Computed values

With DFT (PBEsol), we obtain for a Zr-for-Hf substitution (ZrHf) (site 1 of 2) in Hf₂CSe [R3m] (1 out of 14) an energy of substitution of -0.2 eV. Calculations on the (0 1 0) ordered Zr₀.₇₅Ti₀.₂₅O₂ surface [Cmmm] (10.2 Å thick) with r2SCAN+D3(BJ)-ATM yield an ionization energy of 7.0 eV. Calculations on ordered Rb₀.₅Li₀.₅Br [Immm] with r2SCAN meta-GGA yield a cell volume per atom of 32 Å³/atom. In the lab, Rb0.5Li0.5Br (Cmcm) shows a volume of 31.56 Å³/atom (diffraction). Calculations on LaCmCl6 [P-6] with DFT (PBEsol) yield a mass density of 5.006 g/cm^3, a mean nearest-neighbour distance of 2.865 Å, a cell parameter a of 7.370 Å, a c-axis lattice parameter of 4.221 Å, an average distance from Cm to its 9 nearest neighbors of 2.858 Å and an average distance from La to its 9 nearest neighbors of 2.909 Å. Calculations on the (110) surface of Ir2AuZn3 [P4/mmm] (8.7 Å film) with DFT (PBEsol) yield a surface formation energy of 1.6 J/m2. Calculations on PdAu₄Ag₄ [I4/mmm] with DFT (PBEsol) yield an electronic density of states near the Fermi level (within about 0.4 eV) of 0.262 states/eV per atom. With PET-OMat-S (machine-learned potential), we obtain for Mn₃Zn₂Ga₂ [C2/m] a cell volume per atom of 14 Å³/atom. Calculations on the (1 1 0) Zr₂Pt₃Si₄ surface [Cmce] (7.6 Å thick) with SevenNet-l3i5 (machine-learned potential) yield a surface formation energy of 1.3 J/m2. With HSE06 hybrid DFT, we obtain for the (1 1 0) La₃AuZn₂ surface [P4/mmm] (10.5 Å thick) a computed energy band gap of 0.0 eV. With r2SCAN meta-GGA, we obtain for a neutral vacancy on the Te sublattice (VTe) (4-fold site) in Pd₃Te₄ [C2/m] (28 atoms/cell) an electronic density of states near the Fermi level (within about 0.4 eV) of 0.495 states/eV per atom. With PET-OMat-S (machine-learned potential), we obtain for the (1 0 1) hafnium diantimonide surface [I4/mcm] (6.8 Å thick) a surface formation energy of 0.6 J/m2. With r2SCAN meta-GGA, we obtain for a Cu-for-Co substitution (CuCo) in L21 TiCo₂Al (1 out of 16) (remark: doubtful: the average over energy may be far from the value at the Fermi level itself, and can even change the other way) a spin polarisation near the Fermi level of 69.43 %. Calculations on InBiSb [P63/mmc] with r2SCAN+rVV10 yield a cell volume per atom of 29 Å³/atom. Calculations on the (1 1 0) Nb₅Mo₄Al surface [P4/mmm] (9.1 Å thick) with DFT (PBEsol) yield a computed energy band gap of 0.0 eV. Calculations on the (101̄1) Pd₂CuIn₄ surface [R3̄m] (3.6 Å thick) with DFT (PBEsol) yield a computed energy band gap of 0.0 eV. With HISS, we obtain for the (110) surface of BaCa [P4/nmm] (9.9 Å film) a computed energy band gap of 0.0 eV.